{"formula": "AlAgMg₆Ba₂", "sg": "#166", "xc": "r²SCAN", "stiffness coefficient c11 [GPa]": 55.5, "stiffness coefficient c12 [GPa]": 20.0, "stiffness coefficient c13 [GPa]": 21.6, "stiffness coefficient c33 [GPa]": 50.8, "stiffness coefficient c44 [GPa]": 27.5, "stiffness coefficient c14 [GPa]": -7.4}
{"formula": "LiBeB14", "sg": "Imma", "xc": "r²SCAN", "imaginary part of the dielectric constant due to interband transitions at 0.5 eV": 28, "imaginary part of the dielectric constant due to interband transitions at 0.75 eV": 14, "imaginary part of the dielectric constant due to interband transitions at 1 eV": 9.5, "imaginary part of the dielectric constant due to interband transitions at 1.25 eV": 7.4, "imaginary part of the dielectric constant due to interband transitions at 1.5 eV": 5.4, "imaginary part of the dielectric constant due to interband transitions at 2 eV": 2.4}
{"formula": "Ru₂Mg₄GeSi", "sg": "#187", "xc": "r²SCAN", "G [GPa]": 52.0, "Young's modulus (Y) [GPa]": 133, "transverse contraction ratio": 0.28, "ρ_calc [g/cm^3]": 4.85, "bulk modulus [GPa]": 89.9, "elastic anisotropy index Aᵁ": 0.42}
{"formula": "HfMgSc", "sg": "#129", "xc": "r²SCAN", "hafnium electric field gradient (EFG) asymmetry parameter": 0.00, "magnitude of the Hf quadrupole coupling constant [MHz]": 252, "highest pure quadrupole resonance frequency of hafnium [MHz]": 54.0}
{"formula": "CaFe3Si2", "sg": "P63/mmc", "xc": "r²SCAN", "formation enthalpy [eV/atom]": -0.33}
{"formula": "Ni₁₃Tb₃B₂", "sg": "#191", "experimental value": "volume 12.86 Å³/atom (diffraction)", "xc": "r²SCAN", "volume [Å3/atom]": 12.5}
{"formula": "Au₂AgPt", "sg": "#65", "xc": "r²SCAN", "DOS at the Fermi level [per eV per atom]": 0.31}
{"formula": "AuPtPd₂", "sg": "#166", "xc": "r²SCAN", "product of resistivity and electron mean free path along the least favourable axis [×10⁻¹⁶ Ω m²]": 11.1, "spin polarization of the current [%]": 9}
{"formula": "PdRhCaP₂", "sg": "#119", "xc": "r²SCAN", "450 nm reflectance [%]": 43, "550 nm reflectance [%]": 42, "633 nm reflectance [%]": 51, "650 nm reflectance [%]": 52}
{"formula": "zircon-type HoAsO₄", "xc": "r²SCAN", "mean Bader effective charge QB of Ho [e]": 2.31, "mean Bader effective charge QB of As [e]": 2.85, "mean Bader effective charge QB of O [e]": -1.29}
{"formula": "SrPdAg2In", "sg": "Imm2", "xc": "r²SCAN", "Vzz(Sr) [×10²¹ V/m²]": 4.44, "strontium electric field gradient (EFG) asymmetry parameter": 0.24, "magnitude of the Sr quadrupole coupling constant [MHz]": 32.7, "highest pure quadrupole resonance frequency of strontium [MHz]": 5.43, "Vzz(Pd) [×10²¹ V/m²]": -5.83, "palladium electric field gradient (EFG) asymmetry parameter": 0.73}
{"formula": "WRu3", "sg": "P63/mmc", "xc": "HSE06", "calculated band gap [eV]": 0.00}